{"formula": "TlK2NaBr4", "sg": "Cmmm", "xc": "LAK", "calculated band gap [eV]": 3.93}
{"formula": "Mo3WN2", "sg": "Pmm2", "case": "-1% uniaxial strain along [001]", "xc": "r²SCAN", "calculated band gap [eV]": 0.00}
{"formula": "KFrI2", "sg": "R-3m", "case": "biaxially strained by +1.5% in the (0001) plane", "xc": "DD-r2SCANH", "calculated band gap [eV]": 6.12}
{"formula": "hexagonal GaP", "case": "under 1 GPa", "xc": "HSE", "calculated band gap [eV]": 2.23, "lab value": "GaP (P63mc): band gap = 2.19 eV (nanostructure, film, 10 K, photoluminescence excitation)"}
{"formula": "In2ScLuN4", "sg": "P2/m", "xc": "DSH", "calculated band gap [eV]": 2.83}
{"formula": "HfPtSi", "sg": "F-43m", "case": "at 2.5 GPa", "xc": "RS-DDH", "calculated band gap [eV]": 1.60}
{"formula": "RbFrSe2S2", "sg": "C2/m", "xc": "GGA-PBEsol", "calculated band gap [eV]": 0.00}
{"formula": "Zn2MgS3", "sg": "P3m1", "case": "under 0.5 GPa", "xc": "PBEsol+D3", "calculated band gap [eV]": 2.38}
{"formula": "PbSiGe2", "sg": "Pmm2", "xc": "DFT-LDA", "calculated band gap [eV]": 0.00}
{"formula": "InO", "sg": "Immm", "xc": "GLLB-SC", "calculated band gap [eV]": 1.56}
{"formula": "Ga6CuCa", "sg": "P4/mmm", "xc": "HSE", "calculated band gap [eV]": 0.00}
{"formula": "CrMoTa2", "sg": "Fm-3m", "xc": "DFT-LDA", "calculated band gap [eV]": 0.00}
{"formula": "SnInNb6", "sg": "Pm-3", "case": "uniaxially strained by +2% along [001], zero transverse strain", "xc": "optB88-vdW", "calculated band gap [eV]": 0.00}
{"formula": "Cd2YAsO6", "sg": "R3", "case": "in the YCd2SbO6 lattice", "xc": "HSE", "calculated band gap [eV]": 2.99}
{"formula": "Hf4ZnC2S", "sg": "P-6m2", "case": "on the lattice of Hf4ZnN2S", "xc": "HISS", "calculated band gap [eV]": 0.00}
{"formula": "ordered Mg0.5Zn0.5O", "sg": "P4/mmm", "case": "3:3 superlattice", "xc": "HSE", "calculated band gap [eV]": 3.62, "lab value": "Mg0.5Zn0.5O (alloy): band gap = 4.5 eV (film)"}
{"formula": "HfSiO4", "sg": "I41/amd", "xc": "HSE", "calculated band gap [eV]": 7.24, "lab value": "HfSiO4 (amorphous): band gap = 6.0 eV"}
{"formula": "Ba2Tl2O5", "sg": "Ima2", "case": "-2.4% biaxial strain in the (001) plane", "xc": "GGA-PBEsol", "calculated band gap [eV]": 0.00}
{"formula": "YMg3", "sg": "Pm-3m", "xc": "HSEsol", "calculated band gap [eV]": 0.00}
{"formula": "AlInMgTe4", "sg": "I-4", "case": "uniaxial strain ∥ [100]: +1%", "xc": "TASK", "calculated band gap [eV]": 2.23}
{"formula": "Ga2Te5", "sg": "I4/m", "case": "-1.2% uniaxial strain along [001]", "xc": "AM05", "calculated band gap [eV]": 0.90, "lab value": "Ga2Te5 (I4/m): smallest direct gap = 1.36 eV (film, optical absorption corrected for scattering)"}
{"formula": "MnPbF6", "sg": "R-3m", "xc": "PBEsol+SOC", "calculated band gap [eV]": 1.79}
{"formula": "Ti3Zr3Ge2As", "sg": "P-62m", "case": "biaxially strained by -1% in the (0001) plane", "xc": "HSE", "calculated band gap [eV]": 0.00}
{"formula": "IrCoGe2", "sg": "Pmc2_1", "case": "in the RuIrGe2 lattice", "xc": "HSE", "calculated band gap [eV]": 0.00}